Within r2SCAN+rVV10, SiC2N4 [Pn-3m, cubic] (biaxially strained by +2.4% in the (111) plane) is found to have an average volume per atom of 19.4 Å³/atom.

Measurements on unstrained Al2Cu (I4/mcm) find a volume of 14.96 Å³/atom (diffraction). Within SevenNet-0 (machine-learned potential), θ-Al2Cu [I4/mcm] (+2.4% biaxial strain in the (100) plane) is found to have an average volume per atom of 14.9 Å³/atom.

When CaNiN (P42/mmc) is measured, the volume is 14.98 Å³/atom (diffraction). calcium nickel nitride [P42/mmc, tetragonal] was studied in optB86b-vdW, where its average volume per atom equals 14.6 Å³/atom.

Ti4O4TeS3 [I4mm] was studied in rev-vdW-DF2, where its average volume per atom equals 14.8 Å³/atom.

TaTi2Se4Te2 [P3m1, trigonal] was studied in rev-vdW-DF2, where its average volume per atom equals 24.2 Å³/atom.

VMo2NbO8 [P2/m, monoclinic] (biaxially strained by -0.5% in the (100) plane) was studied in PET-MAD-S 1.6 (machine-learned potential), where its average volume per atom equals 10.8 Å³/atom.

Within SevenNet-0 (machine-learned potential), RbPtO6I [P-31c, trigonal] is found to have an average volume per atom of 17.2 Å³/atom.

Within LDA, vanadium digermanide [I4/mmm, tetragonal] is found to have an average volume per atom of 14.0 Å³/atom.

Within LDA, U2Ni2In [P4/mbm, tetragonal] is found to have an average volume per atom of 17.7 Å³/atom.

Within r2SCAN, Mn6CN2 [P-31m, trigonal] (P = 10 GPa) (remark: doubtful) is found to have an average volume per atom of 9.6 Å³/atom.

CuGe4Se3Te2 [I4mm, tetragonal] (P = 1 GPa) was studied in optB88-vdW, where its average volume per atom equals 24.2 Å³/atom.

PuCo2Si2 [Fmmm, orthorhombic] (uniaxially strained by +2.25% along [100]) was studied in PBEsol, where its average volume per atom equals 14.4 Å³/atom.